Ga2O3 (space group P63/mmc); PBEsol; calculated widest gap near the Fermi level 2.080 eV; calculated gap between filled and empty levels 2.080 eV [observed: Ga2O3 (monoclinic, C2/m): band gap 4.9 eV]
CaCu2O4 (space group Pmna), S substituting for O (site 1 of 2), 12.5% S; TPSS; calculated widest gap near the Fermi level 0.819 eV; calculated gap between filled and empty levels 0.819 eV
defect chalcopyrite zinc selenogallate; HSE06; calculated widest gap near the Fermi level 2.521 eV; calculated gap between filled and empty levels 2.521 eV [observed: band gap 2.2 eV (defect chalcopyrite, 298 K, approximate)]
KLaGeS4 (space group P21); HSE06; calculated widest gap near the Fermi level 3.521 eV; calculated gap between filled and empty levels 3.521 eV [observed: band gap 3.4 eV (monoclinic)]
Y2Si2O7 (space group P21/m), Ge substituting for Si (site 1 of 2), 1 in 8; r2SCAN; calculated widest gap near the Fermi level 5.578 eV; calculated gap between filled and empty levels 5.578 eV
CuBS2 (space group I-42d), Zn substituting for B, 1 in 10; r²SCAN+D3(BJ); calculated widest gap near the Fermi level 2.083 eV; calculated gap between filled and empty levels 0.000 eV [observed: undoped CuBS2 (I-42d): band gap 3.61 eV (powder, UV-Vis diffuse reflectance)]
ZnCdMgSe3 (space group Cm), neutral antisite selenium on the magnesium sublattice (Se_Mg), 36 atoms/cell; HSE06; calculated widest gap near the Fermi level 2.091 eV; calculated gap between filled and empty levels 2.091 eV
SnGe7 (space group P-4m2); CAM-B3LYP; calculated widest gap near the Fermi level 2.299 eV; calculated gap between filled and empty levels 2.299 eV [observed: SnGe7 (alloy, Fd-3m): band gap 0.44 eV (film, 295 K, micro-photoluminescence peak of the direct band-edge emission)]
Mo3Mg2O8 (space group P6_3mc), strontium replacing molybdenum (Sr_Mo), substituted fraction x = 1/6; HSE06 (remark: doubtful: the cells may differ in a second way, such as a distortion that only some of them made, so their differences needn't come from the stated change); calculated widest gap near the Fermi level 1.305 eV; calculated gap between filled and empty levels 1.305 eV
BiIrSb (space group P-1), neutral antisite bismuth on the antimony sublattice (Bi_Sb), 36 atoms/cell; HSE06; calculated widest gap near the Fermi level 0.321 eV; calculated gap between filled and empty levels 0.321 eV
SrS2 (space group C2/c); HISS; calculated widest gap near the Fermi level 3.159 eV; calculated gap between filled and empty levels 3.159 eV [observed: SrS2 (C2/c): band gap 2.47 eV (nanostructure, diffuse reflectance)]
Li3TaO4 (space group I-43m), Zn substituting for Li, 1 in 12; B3PW91; calculated widest gap near the Fermi level 3.683 eV; calculated gap between filled and empty levels 1.589 eV; net spin moment of the cell 1 μB; largest spin moment on one atom 0.431 μB [observed: undoped Li3TaO4 (alloy, Fm-3m): band gap 4.65 eV]
BaH2O7Br2 (space group C2/c), neutral Ar interstitial, 24-atom cell; r²SCAN+D3(BJ); calculated widest gap near the Fermi level 4.638 eV; calculated gap between filled and empty levels 4.638 eV
BaHBr2 (space group P2/m), neutral missing bromine atom (V_Br) (14-fold site), 32 atoms/cell; SOGGA; calculated widest gap near the Fermi level 3.503 eV; calculated gap between filled and empty levels 0.612 eV
HgCd2Mg3Te6 (space group Cm), neutral missing tellurium atom (V_Te) (site 3 of 6), 36 atoms/cell; HSE06; calculated widest gap near the Fermi level 1.716 eV; calculated gap between filled and empty levels 1.716 eV
Al6NAsSb4 (space group C2); mTASK; calculated widest gap near the Fermi level 0.717 eV; calculated gap between filled and empty levels 0.717 eV